DFT results

Calculations on ordered SnS1.5Se0.5 (Pmc21) with PBE+D3(BJ) yield a volume of 23.4 A^3/atom.
Calculations on delafossite AgInO2(11-20) (4.9 Å slab) with MACE-MPA-0 (machine-learned potential) yield a surface energy γ of 0.84 J/m^2.
With GGA-PBE, we obtain for a neutral Ge-on-I antisite (site 2 of 2) in TlGeI3 (Cmcm) (30-atom cell) a net magnetic moment of the simulation cell (spin only) of 1 Bohr magnetons and a largest atomic spin magnetic moment of 0.194 Bohr magnetons.
In the lab, TlBiS2 (R-3m) shows a volume of 26.59 Å³/atom (295 K, diffraction). Calculations on TlBiS2 (thallium bismuth sulfide) (R-3m) with GGA-PBE yield a volume of 27.8 A^3/atom.
Calculations on Ti2MoWC2N2 (Pm) with r²SCAN yield a net magnetization of 0.24 μB per atom.
Calculations on a neutral Rh-on-Cu antisite (next to 8 Al and 6 Cu) in RhCu5Al6 (Pmmm) (24-atom cell) with r²SCAN yield an electronic DOS in a window of about ±0.4 eV centered on the Fermi energy of 0.233 states/eV per atom.
Calculations on a B_{C} center (site 4 of 4) in VSi3C4 (P3m1) (substitution level 1/16) with r²SCAN yield an electronic DOS in a window of about ±0.4 eV centered on the Fermi energy of 0.216 states/eV per atom, a DOS spin polarization near E_F of 38.60 %, a net magnetic moment of the simulation cell (spin only) of 2.845 Bohr magnetons and a largest atomic spin magnetic moment of 0.635 Bohr magnetons.
With r²SCAN+D3(BJ), we obtain for Bi3SbTe6 (Cm) a volume of 34.4 A^3/atom.
Experiment gives bulk Ni3Si (Pm-3m) a band gap of 0 eV (metallic, no gap). Calculations on the (111) surface of Ni3Si (Pm-3m) (4.0 Å film) with DFT-LDA yield a calculated energy band gap of 0.00 eV.
With GGA-PBEsol, we obtain for a (10-10)-oriented surface of K2RhF6 (potassium rhodium fluoride) (P-3m1) (9.9 Å slab) a mean nearest-neighbour distance of 2.100 angstrom, a film thickness t from the outermost nuclear positions of 8.120 angstrom and a min. internuclear distance of 1.899 angstrom.
Calculations on ordered Sn0.5Si0.5O2(110) (C2221) (15.4 Å slab) with r²SCAN yield an ionization potential (IP) of 8.67 eV.
In the lab, the (110) surface of GaP (F-43m) shows a surface energy of 0.94 J/m² ((110) face, fracture energy, fracture experiments). Calculations on zinc-blende GaP(110) (F-43m) (3.9 Å slab) with rSCAN (remark: doubtful: it includes the strain energy of another functional's geometry) yield a surface energy γ of 0.71 J/m^2.
With HSE, we obtain for a (100) film of IrPtSi2 (iridium platinum silicide) (~7 Å thick, indexed on the ordered crystal's axes) (remark: doubtful: this k-mesh is coarse for a metal) a vacuum work function of 5.04 eV.
Calculations on an As_{Se} center (next to 3 W) in WCrSe4 (tungsten chromium selenide) (P-6m2) (substitution level 1/16) with rev-vdW-DF2 yield a length of lattice vector a of 3.267 angstrom, a cell parameter along the c axis of 12.64 angstrom, an average of the 3 shortest interatomic distances from the doping site of 2.535 angstrom and a relative change in mean atomic volume of -1.313 %.
Calculations on Sr substituting for Ac in Ac2ZnPb (Fm-3m) (1 in 16) with GGA-PBEsol yield an electronic DOS in a window of about ±0.4 eV centered on the Fermi energy of 0.879 states/eV per atom.
Calculations on SnZnSeTe(11-20) (R3m) (8.1 Å slab) with GGA-PBEsol yield an electron affinity χ of 3.73 eV.
Calculations on A15 Ta3Au with SevenNet-0 (machine-learned potential) yield an E_form of -0.07 eV/atom.
With DFT-LDA, we obtain for a (100) film of ZrGa3 (about 10 Å thick, with Al for the outermost Ga) an electronic DOS in a window of about ±0.2 eV centered on the Fermi energy of 0.613 states/eV per atom.
Calculations on InGa4P2Sb3 (Imm2) with PET-MAD-S 1.6 (machine-learned potential) yield a Hill shear modulus of 33.08 GPa, a modulus of elasticity (Hill average) of 82.87 GPa, a highest phonon frequency at q = 0 for the cell used in the calculation of 346.7 cm-1, an excess enthalpy over a mechanical mixture of Imm2 In5P2Sb3 and Imm2 Ga5P2Sb3 of 12.40 meV/atom, a Poisson's ratio (Voigt–Reuss–Hill average) of 0.253 and an empirical Vickers hardness estimate of 4.995 GPa.
Calculations on a neutral Ge-on-Si antisite in MoGeSi (I4mm) (27-atom cell) with GGA-PBEsol yield an electronic DOS in a window of about ±0.4 eV centered on the Fermi energy of 0.184 states/eV per atom.
With r²SCAN, we obtain for Sb substituting for Ta in ZrTaTe4 (P-3m1) (1 in 4) an electronic DOS in a window of about ±0.4 eV centered on the Fermi energy of 0.333 states/eV per atom.
Calculations on a sheet of WSTe (R3m) (2 layers) with HSEsol (remark: doubtful) yield an electron affinity χ of 5.55 eV.
Calculations on Pb4SnS2Te3 (R-3m) with BLYP (remark: doubtful: it includes the strain energy of another functional's geometry) yield an E_form of -0.42 eV/atom.
Calculations on zinc-blende Sn0.5Ge0.5 with GGA-PBE yield an E_form of 0.03 eV/atom.
Calculations on delafossite CuRhO2(10-10) (R-3m) (5.4 Å slab) with GGA-PBEsol (remark: doubtful: it includes the strain energy of another functional's geometry) yield a surface energy γ of 1.60 J/m^2.
With HSE03, we obtain for a sheet of Ge3SSeTe (P3m1) (1 monolayer) a calculated energy band gap of 0.39 eV.
With PBEsol+D3, we obtain for a v_{Ga}^× center in GaBP2 (R3m) (28-site supercell) (remark: doubtful) a net magnetic moment of the simulation cell (spin only) of 0.232 Bohr magnetons and a largest atomic spin magnetic moment of 0.019 Bohr magnetons.
Calculations on a S_{Mo}^× center in NbMoS2Se2 (P3m1) (24-site supercell) with LAK (remark: doubtful) yield an electronic DOS in a window of about ±0.4 eV centered on the Fermi energy of 0.528 states/eV per atom.
With vdW-DF2, we obtain for the (110) surface of thortveitite-type In2Ge2O7 (C2/m) (15.7 Å film) (remark: doubtful: it includes the strain energy of another functional's geometry) a surface energy γ of 0.64 J/m^2.
Calculations on TiSiC2(11-20) (P3m1) (6.5 Å slab) with RPBE yield an ionization potential (IP) of 4.11 eV.
When CuInS2 (I-42d) is measured, the ionisation energy is 5.05 eV. With GGA-PBEsol, we obtain for chalcopyrite CuInS2(110) (I-42d) (7.8 Å slab) an ionization potential (IP) of 5.14 eV.
Calculations on ordered Mg0.4Zn0.6O (I-4m2) with SevenNet-l3i5 (machine-learned potential) yield a Hill shear modulus of 41.76 GPa, a modulus of elasticity (Hill average) of 112.7 GPa, a single-crystal elastic constant C11 of 200.8 GPa, a single-crystal elastic constant C12 of 62.74 GPa, a single-crystal elastic constant C13 of 111.3 GPa and a single-crystal elastic constant C33 of 150.6 GPa.